First-principles data

compound & space group & functional & cell volume per atom [Å³ per atom] & expt. \\
\hline
rhombohedral lanthanum scandate & R3c & r2SCAN & 13.3 & LaScO3 (Pnma): volume 13.31 Å³/atom (diffraction) \\
orthorhombic CaCu2 & Imma & PBE & 18.8 & - \\